Calculated properties

Compound, Case, Theory, Mean atomic volume [A^3/atom], lab value
B11 AgZr, +1.2% uniaxial strain parallel to [110], PET-MAD-S 1.6 (machine-learned potential), 20, unstrained AgZr (P4/nmm): volume 19.85 Å³/atom (diffraction)
beta-BeO, -, DFT (LDA), 7, volume 6.97 Å³/atom (diffraction)